Computed values

Crystal; Space group; System; Theory; Valence band maximum below the vacuum level [eV]; experiment
Al4P3As (010) surface; Cm; 3.9 Å thin film; HSE06@PBE; 6.45; -
Al6As5P; P31m; (10-10) surface, 18.1 Å film; SCAN; 5.61; -
Ga2AlAsSb2; P3m1; (11-20) surface, 8.6 Å film; vdW-DF-cx; 4.87; -
bismuth oxyselenide (101) surface; I4/mmm; 11.1 Å thin film; r2SCAN+D4; 4.74; Bi2O2Se (I4/mmm): ionisation energy 5.1 eV (n-type, valence band level)
Cu2InAlO4; C2/m; (010) surface, 7.6 Å film; vdW-DF-C09; 4.80; -
indium monosulfide; P63/mmc; two-dimensional structure, 2 layers thick; PBE+D3(BJ); 6.13; -
rutile titania (100) surface; P42/mnm; 13.8 Å thin film; LAK; 8.09; TiO2 (P42/mnm): ionisation energy 8.2 eV ((110) face)
Al2InGaO6 (10-10) surface; P-3m1; 5.4 Å thin film; DFT (LDA); 6.56; -
barium zinc fluoride (010) surface; Cmc21; 7.3 Å thin film; DFT-PBEsol; 7.34; -
YTeF; P4/nmm; (100) surface, 6.1 Å film; PBE0@PBE; 4.82; -
ScAlN2 (010) surface; C2/m; 4.5 Å thin film; DFT-HSE06; 4.23; -
Sr2Ca2Bi2O (100) surface; Imm2; 9.6 Å thin film; DFT-r2SCAN; 2.98; -
Bi3SbSeTe5 (010) surface; Cm; 4.3 Å thin film; PBE+D3; 4.97; -
ZnTe; F-43m; (110) surface, 17.5 Å film; PBE+D3; 5.13; ionisation energy 5.76 eV ((110) face)
Pb2SnS2Se; P3m1; (11-20) surface, 4.3 Å film; HSE06@PBE; 5.09; -
MgZn4O5 (110) surface; I4/mmm; 4.3 Å thin film; DFT-r2SCAN; 5.10; -
BaCd2P2 (10-11) surface; P-3m1; 10.3 Å thin film; DFT-r2SCAN; 3.76; -
2H-LiNbS2; P63/mmc; (11-20) surface, 6.7 Å film; DFT-PBEsol; 4.02; -
Ga3AsSb2 (11-20) surface; P3m1; 4.2 Å thin film; DFT-PBE; 4.81; -
Ge2Si (11-20) surface; P3m1; slab thickness 7.9 Å, H-passivated; HSE06@PBE; 4.91; -
wolframite InTaO4; P2/c; (001) surface, 7.8 Å film; DFT-PBE; 6.56; -
In2GaP3 (100) surface; I-4m2; 4.0 Å thin film; HSE06@PBE; 5.76; -
SiGe (001) surface; Pmma; slab thickness 11.2 Å, H-passivated; HSE06@PBE; 5.16; -
magnesium silicon nitride (11-20) surface; R-3m; 4.2 Å thin film; DFT (LDA); 4.25; -
Cd2SSe; P3m1; (11-20) surface, 6.3 Å film; LAK; 6.25; -
Cs2ClBr (10-10) surface; R-3m; 5.9 Å thin film; HSE06@PBE; 6.24; -
6H-ZnS; P63mc; (10-10) surface, 10.8 Å film; HSE06@PBE; 5.83; ZnS (phase not stated): ionisation energy 7.6 eV
wurtzite AlN; P63mc; (10-10) surface, 8.1 Å film; HSE06@PBE; 6.54; AlN (P63mc): ionisation energy 9.5 eV (air-exposed epitaxial film, unchanged after sputter and anneal, synchrotron ARUPS)
magnesium orthostannate (100) surface; Pbam; 5.2 Å thin film; DFT-PBE; 6.60; -
barite-type barium selenate (100) surface; -; 4.6 Å thin film; DFT-PBE; 6.97; -
rock-salt potassium chloride (110) surface; -; 6.6 Å thin film; rSCAN; 5.98; KCl (Fm-3m): ionisation energy 8.6 eV (slow-electron absorption)
TaVO5 (010) surface; P21/m; 3.7 Å thin film; DFT-PBEsol; 6.88; -